Computed values

BaSr3C8 in C2 was studied in DFT-PBEsol, where its static εr equals 9.5. Within DFT-PBEsol, RbK3Zn2Se4 (rubidium potassium zinc selenide) in Cm, no. 8 is found to have a static εr of 8.8. ScZn3InO6 (scandium zinc indium oxide) in R3m, no. 160 was studied in DFT-PBEsol (remark: doubtful), where its static εr equals 21.4. LuVO4 in P2/c was studied in DFT-PBEsol, where its static εr equals 19.8. Within DFT-PBEsol, Mg3Zn3S2TeSe3 in Cm (remark: doubtful) is found to have a static εr of 8.9. Within DFT-PBEsol, Be3Cd2STe4 in Cm, no. 8 (remark: doubtful) is found to have a static εr of 11.1. Experiment gives GeO2 (P42/mnm) a static permittivity of 14.5 (single crystal, in the basal plane, infrared reflectance). Within DFT-PBEsol, germanium dioxide (GeO2) in I41/amd, no. 141 is found to have a static εr of 11.8. Within DFT-r2SCAN, Sr4YSc7O16 (strontium yttrium scandium oxide) in Pm, no. 6 (pressure: 2 GPa) is found to have a static εr of 18.1.